Computed values

ZrSnO4 in I41md by r²SCAN => isotropic aggregate V_S 3.989 km/s, Debye characteristic temperature from elastic data 570.7 K
trigonal ZrSrP2O8 in P-3m1 by SevenNet-0 (machine-learned potential) => single-crystal elastic constant C44 36.42 GPa, polycrystalline Poisson's ratio ν (Hill average) 0.275, speed of sound (longitudinal, polycrystalline) 5.722 km/s, isotropic aggregate V_S 3.187 km/s, Debye characteristic temperature from elastic data 431.8 K
tetragonal LaSrGe4 in I-4m2 by rMS-RPBEl => density of states within about 0.2 eV of the Fermi energy 0.406 states/eV per atom
hexagonal Sr2Si3Al in P-6m2 by GGA-PBEsol (remark: doubtful) => density of states within about 0.2 eV of the Fermi energy 0.454 states/eV per atom
ZrTi3B4 in Pmm2 by GGA-PBEsol => formation energy -0.82 eV atom⁻¹
GeSi4C5 in I-4m2 by GGA-PBEsol => theoretical lowest direct band-gap energy E_dir 1.462 eV
cubic CoIrMnGe in F-43m, external pressure of 12 GPa by r²SCAN => softest optical mode frequency at q = 0 (negative if unstable) 202.1 1/cm
orthorhombic Pt2W in Immm, -0.75% uniaxial deformation along [100] by SCAN+rVV10 => density of states within about 0.2 eV of the Fermi energy 0.485 states/eV per atom, Fermi-surface average of v_F 6.453 10⁵ m/s, strain energy 1.255 meV atom⁻¹, uniaxial stress (tension positive) -3.605 GPa
trigonal AlNb2WC2 in P3m1 by WC (remark: doubtful: it includes the strain energy of another functional's geometry) => formation energy -0.41 eV atom⁻¹
trigonal SnGeSiO6 in P312 by GGA-PBEsol (remark: doubtful) => reciprocal of the direction-averaged inverse hole effective mass 2.963 m_e
B2AsP in R3m, 2 + 2 superlattice by vdW-DF-C09 => theoretical energy band gap 1.10 eV
orthorhombic AlZnMg6 in Amm2 by GGA-PBEsol => formation energy 0.02 eV atom⁻¹
PbCd3S4 in Cm, +3% biaxial strain in the (100) plane by r²SCANh => theoretical lowest direct band-gap energy E_dir 2.640 eV
tetragonal SnAl2Se in I-42d, (110) plane strained biaxially by +2% by HSE => theoretical energy band gap 1.32 eV
NbVAl in Imma by HSE => cell volume per atom 15.4 Å³/atom
trigonal PtRbO6I in P312, +1.6% (11-20) biaxial strain, out-of-plane dimension fixed by SCAN => theoretical lowest direct band-gap energy E_dir 2.469 eV
rhombohedral NbLuMg2O6 in R3 by B1WC => theoretical lowest direct band-gap energy E_dir 5.312 eV
Ca3SeC3 in P-6m2, +2% biaxial strain in the (0001) plane by HSE => cell volume per atom 19.7 Å³/atom
orthorhombic SnZnRbKTe4 in I222 by GGA-PBEsol => cell volume per atom 33.0 Å³/atom
Mg3PdGa2Al3 in P-62m by rev-vdW-DF2 => cell volume per atom 17.9 Å³/atom
MgHfSe3 in R-3 by r²SCAN (remark: without LO-TO splitting) => highest Γ-point phonon frequency 235 1/cm
Ba2HfO4 in I4/mmm by PET-MAD-S 1.6 (machine-learned potential) => directionally averaged lattice thermal conductivity κ_L at 300 K 4.662 W m-1 K-1, average lattice thermal conductivity of the isotopically pure crystal at 300 K 4.676 W m-1 K-1
orthorhombic CuTa3 in Cmmm by DFT-LDA => cell volume per atom 15.8 Å³/atom
rhombohedral MnFe3Ta2 in R-3m by r²SCAN (remark: without LO-TO splitting) => highest Γ-point phonon frequency 413 1/cm
tetragonal LiKS in P4/nmm by PET-OMAD-S (machine-learned potential) => cell volume per atom 21.0 Å³/atom
rhombohedral Sn2Ni3Ag2 in R-3m by r²SCAN+rVV10 => formation energy -0.02 eV atom⁻¹
trigonal Zn2BeTe3 in P3m1 by r²SCAN => softest optical mode frequency at q = 0 (negative if unstable) 41.77 1/cm, directionally averaged lattice thermal conductivity κ_L at 300 K 18.19 W m-1 K-1, lattice contribution to the thermal conductivity normal to the c axis at 300 K 19.01 W m-1 K-1, lattice contribution to the c-axis thermal conductivity at 300 K 16.56 W m-1 K-1, average lattice thermal conductivity of the isotopically pure crystal at 300 K 19.09 W m-1 K-1
hexagonal WVS2Te2 in P-6m2 by PBEsol+DMFT => theoretical energy band gap 0.00 eV
chalcopyrite MgSiAs2, external pressure of 1 GPa by r²SCAN => theoretical energy band gap 1.48 eV [experimental value: MgSiAs2 (I-42d) at ambient pressure: optical gap 1.83 eV (at an unstated temperature)]
rhombohedral HgSiF6 in R-3 by GGA-PBEsol => theoretical lowest direct band-gap energy E_dir 3.322 eV
orthorhombic ordered Zr0.5Ti1.5Pd in Amm2 by DFT-LDA (remark: doubtful: it includes the strain energy of another functional's geometry) => formation energy -0.43 eV atom⁻¹
rhombohedral PbCdLi2Br6 in R3 by r²SCAN => crystal density 4.814 g cm⁻³, average nearest-neighbour interatomic distance 2.734 Å, a 7.079 Å, lattice parameter c 19.39 Å, mean distance between the lead site and the 6 closest atoms 3.031 Å